GGA-PBE run on Li6HgO4 (P42/nmc) finished: E_f = -1.6 eV/atom
HSE06 run on ordered Sc₀.₅Al₀.₅N (No. 156), -0.75% strain applied along the [0001] axis finished: calculated minimum direct energy gap = 4.576 eV
LDA run on AgAs₂CuMn₂ (No. 25) finished: electronic DOS in a window of about ±0.2 eV centered on the Fermi energy = 0.322 states/eV per atom, maximum atom-resolved spin moment = 3.224 μB
LDA run on B2 FeCo (Pm-3m) finished: magnetic moment per atom = 2.2 μB/atom; vs measured: saturation moment per atom = 2.42 μB (magnetization)
LDA run on α-quartz silica finished: calculated energy band gap = 6.1 eV; vs measured: band gap = 8.6 eV (XPS valence edge plus core-level electron energy loss onset)
GGA-PBEsol run on beta-dichromium nitride (No. 162) finished: mass density = 6.989 g/cc, mean distance to the closest neighbouring atom = 1.901 Å, cell length a = 4.721 Å, cell length c = 4.358 Å, average nearest-neighbor distance at the 3-coordinate Cr site = 1.912 Å; vs measured: density = 6.51 g/cm³ (X-ray density), a = 4.76, c = 4.438 Å (hexagonal)
PET-MAD-S 1.6 (machine-learned potential) run on C49 titanium disilicide finished: V/N = 14 Å³/atom; vs measured: TiSi2 (Fddd): volume = 14.14 Å³/atom (diffraction)
PBE0 run on barium titanate (No. 38), under biaxial strain of +3% in the (001) plane finished: calculated energy band gap = 4.2 eV; vs measured: unstrained BaTiO3 (P4mm): band gap = 3.1 eV (bulk)